Calculated properties

| formula | symmetry | theory | remark | formation energy [eV atom⁻¹] | experiment |
|---|---|---|---|---|---|
| Cu5Cd2O7 | R3m | vdW-DF-cx | doubtful: it includes the strain energy of another functional's geometry | -0.6 | - |
| AgBTe2 | I-42d | r²SCAN+rVV10 | - | 0.2 | - |
| Ba2NiAgN | P4/mmm | SevenNet-0 (machine-learned potential) | - | -0.4 | - |
| BiCa2Sb2 | Immm | r2SCAN | - | -0.8 | - |
| Bi4S3SeTe2 | R3m | r²SCAN+D3(BJ) | - | -0.4 | - |
| Hg3Ga3Te2SeI3 | P31m | MS-PBEl | doubtful: it includes the strain energy of another functional's geometry | -0.3 | - |
| PbMgS2 | C2/m | r2SCAN | - | -1.1 | - |
| Bi2Ba2O5 | P4/mmm | r2SCAN | - | -2.0 | - |
| Ti2SSeTe2 | Pm | r²SCAN+rVV10 | - | -1.2 | - |
| Ni7Mn | Fm-3m | TM | - | -0.1 | - |
| ZnPtTi | P-3m1 | HSE06 | doubtful: it includes the strain energy of another functional's geometry | -0.8 | - |
| C40 VSi2 | P6222 | AM05 | doubtful: it includes the strain energy of another functional's geometry | -0.6 | formation enthalpy -0.3883 eV/atom (powder, high-temperature calorimetry) |
| NaK3S4O10 | Pm | r²SCAN+D3(BJ) | - | -1.7 | - |
| RuW2Nb2C5 | P3m1 | HSE06 | doubtful: it includes the strain energy of another functional's geometry | 0.0 | - |
| AgBSiO4 | I-4 | RPA@r²SCAN | - | -2.3 | - |
| CaPtP | P-6m2 | PET-OMat-S (machine-learned potential) | - | -1.1 | - |
| Ta3Al5 | Cmmm | WC | doubtful: it includes the strain energy of another functional's geometry | -0.2 | - |
| LaAg2Sn2 | I4/mmm | r²SCAN+SOC | - | -0.5 | - |
| CuYOSe | P4/nmm | LDA | - | -2.2 | - |
| Al2GaIn2N5 | R3m | r2SCAN | - | -0.7 | - |
| Li2RbAs | R3m | WC | - | -0.6 | - |
| SrPt3P | I4mm | HSE06 | - | -0.9 | - |
| Al2Ca2Se5 | P-3m1 | r2SCAN | doubtful: it includes the strain energy of another functional's geometry | -1.5 | - |
| Ba2SrSeO6 | Fm-3m | LDA | - | -2.5 | - |
| GeSiO4 | C2221 | r2SCAN | - | -2.4 | - |
| YKS2 | P-3m1 | LDA | - | -2.0 | - |
| Ag2CuC3N3Se3 | Cm | r²SCAN+D4 | doubtful: it includes the strain energy of another functional's geometry | 0.3 | - |
| MgNi2Nb | P4/mmm | SCAN | - | -0.1 | - |
| CuRbS | I4/mmm | LDA | doubtful: it includes the strain energy of another functional's geometry | -0.7 | - |
| Au2Ga2SeTe3 | C2 | PET-OMat-S (machine-learned potential) | - | -0.3 | - |
| Rh3CoGa2 | P-3m1 | PET-OMat-S (machine-learned potential) | - | -0.4 | - |
| InB3AsBi3 | Amm2 | r2SCAN | - | 0.6 | - |